Simulation summary

Within anisotropic Eliashberg theory in r2SCAN, L12 Rh3Sc is found to have an anisotropic Eliashberg T_c (r2SCAN) of 0.9 K.
NbPS in Immm was studied in anisotropic Eliashberg theory in r2SCAN, where its anisotropic Eliashberg T_c (r2SCAN) equals 5.6 K. Measurements on it find a superconducting temperature of 12.5 K (orthorhombic).
AlNb2C MAX phase in P63/mmc was studied in anisotropic Eliashberg theory in r2SCAN, where its anisotropic Eliashberg T_c (r2SCAN) equals 0.2 K. Experiment gives it a superconducting temperature of 0.44 K (roughly).